Computed values

Compound & Space group & Case & Method & Remark & Result & lab value \\
\hline
NbTiN$_{2}$ & Pmm2 & - & WC & - & density of states within about 0.4 eV of the Fermi level 0.558 states/eV per atom & - \\
β-silicon nitride(0001) surface & P6$_{3}$/m & d$_{slab}$ = 7.3 Å & HSE & - & ionization energy 6.62 eV & - \\
Bi$_{2}$MnCa(100) surface & P4/nmm & d$_{slab}$ = 4.5 Å & GGA-PBE & not the ground state & work function 3.60 eV & - \\
NiSi$_{3}$P$_{4}$ & I$\bar{4}$2m & In replacing Si (site 2 of 2), 1 out of 12 & PET-OMat-S (machine-learned potential) & - & substitution energy 0.50 eV & - \\
BiLiCl$_{2}$Br$_{2}$ & Cmmm & sheet, 3 monolayers & MACE-MPA-0+D3(BJ) (machine-learned potential) & - & cleavage energy 0.21 J/m² & - \\
HfSeTe & P3m1 & sheet, 2 layers & PBE+D3(BJ) & - & cleavage energy 0.48 J/m² & - \\
rock-salt scandium nitride & - & - & SevenNet-l3i5 (machine-learned potential) & - & volume 11.5 Å³ per atom & volume = 11.39 Å³/atom (diffraction) \\
MgCaF$_{4}$ & P4/mmm & - & GGA-PBEsol & doubtful: the cell and its end members may not have kept one structure & energy of mixing from CaF2 and MgF2 in the Fm-3m structure 40.26 meV/atom & - \\
BiScO$_{2}$Se & Cmcm & - & GGA-PBEsol & - & mean distance from Sc to its 4 nearest neighbours 2.056 Å & - \\
Bi$_{4}$Sb$_{2}$Te$_{4}$S$_{5}$ & - & sheet & GGA-PBEsol & - & mean distance to the nearest neighbour 2.774 Å; height between the outermost atoms 7.694 Å; lattice constant a 4.107 Å; lattice constant b 21.35 Å; mean distance from Te to its 3 nearest neighbours 3.049 Å; mean distance from S to its 3 nearest neighbours 2.775 Å & - \\
TiGeSb(100) surface & P4/nmm & d$_{slab}$ = 7.4 Å & GGA-PBE & doubtful: it includes the strain energy of another functional's geometry & surface energy 1.17 J/m² & - \\
Ta$_{3}$GeSi$_{5}$ & C2 & - & PET-MAD-S 1.6 (machine-learned potential) & - & lowest optical phonon at the zone centre (negative if imaginary) 119.0 cm⁻¹ & - \\
aluminum hydride(11$\bar{2}$0) surface & R$\bar{3}$c & d$_{slab}$ = 4.5 Å & HSE06@PBE & - & calculated band gap 4.13 eV & bulk AlH3 (R-3c): optical gap = 3.72 eV (powder, UV-vis diffuse reflectance absorption edge) \\
SiS2 & Pa-3 & (001) surface, 11.4 Å film & revPBE & doubtful: the cells may differ in a second way, such as a distortion that only some of them made, so their differences needn't come from the stated change & electron affinity 3.26 eV & - \\
Ta2AsP & Imm2 & - & GGA-PBE & - & density of states within about 0.2 eV of the Fermi level 0.141 states/eV per atom; shear modulus (Hill average) 106.1 GPa; Young's modulus (Hill average) 268.2 GPa & - \\
Th2S3-type titanium(III) oxide(001) surface & - & d$_{slab}$ = 12.3 Å & GGA-PBEsol & - & work function 3.52 eV & Ti2O3 (R-3c): work function = 3.9 eV (single crystal, (10-12) face, UHV cleaved) \\
zirconium ditelluride & P$\bar{3}$m1 & sheet, 2 monolayers & DFT-LDA & - & work function 5.13 eV & - \\
Ga2PSb & P3m1 & (11-20) surface, 8.3 Å film & PW91 & doubtful: it includes the strain energy of another functional's geometry & surface energy 0.36 J/m² & - \\
CsCl-type AlIr & - & - & optB88-vdW & doubtful & density of states within about 0.4 eV of the Fermi level 0.259 states/eV per atom & - \\
zirconium germanate(001) surface & I4$_{1}$/a & d$_{slab}$ = 7.9 Å & GGA-PBE & - & calculated band gap 3.58 eV & - \\
MoNbS$_{4}$ & R3m & neutral vacancy on the Nb sublattice, 24 atoms per supercell & PBE+D3(BJ) & - & density of states within about 0.4 eV of the Fermi level 0.290 states/eV per atom & - \\
gallium arsenide & - & (10-10) film, about 10 Å thick, with antimony in place of the outermost arsenic & DFT-LDA & - & electron affinity 4.18 eV & - \\
ordered Sn$_{0.5}$Ge$_{0.5}$Se & Pmc2$_{1}$ & sheet, 2 monolayers & HSE06@PBE & doubtful & ionization energy 5.01 eV & - \\
wurtzite gallium antimonide(10$\bar{1}$0) surface & P6$_{3}$mc & d$_{slab}$ = 11.2 Å & DFT-LDA & - & ionization energy 4.59 eV & GaSb (F-43m): ionisation energy = 4.8 eV (photoemission threshold) \\